CrIr5 in Cmmm
functional: r2SCAN
formation energy: -0.15 eV per atom

hexagonal Hf2BiN in P6_3/mmc, no. 194
functional: PBEsol
bulk modulus: 149 GPa

Pb3Sc4O9 in R-3
functional: PBEsol
elastic constant C13: 71.99 GPa
elastic constant C33: 250.3 GPa
elastic constant C44: 40.72 GPa
Poisson's ratio (Hill average): 0.318
longitudinal speed of sound in a polycrystal: 5.380 km/s
transverse speed of sound in a polycrystal: 2.778 km/s

cubic TaCr2 in Fd-3m, no. 227, uniaxial strain ε = +1% along [111]
functional: LAK
density of states within about 0.2 eV of the Fermi level: 0.785 states/eV per atom
energy relative to the unstrained cell: 1.151 meV/atom
uniaxial stress, positive in tension: 2.586 GPa

palmierite-type strontium orthovanadate, (10-10)-plane biaxial strain: +3%
functional: r²SCAN+SOC
volume: 14.5 Å³ per atom
expt.: unstrained Sr3V2O8 (R-3m): volume 14.10 Å³/atom (diffraction)

double perovskite Cs2NaInF6
functional: r2SCAN
volume: 17.5 Å³ per atom
expt.: volume 17.65 Å³/atom (diffraction)

Cs6OPo2 in P-3m1
functional: r2SCAN
formation energy: -1.17 eV per atom

tetragonal Ga7NP6 in I-4m2, no. 119
functional: DD-r²SCANH
computed band gap: 1.74 eV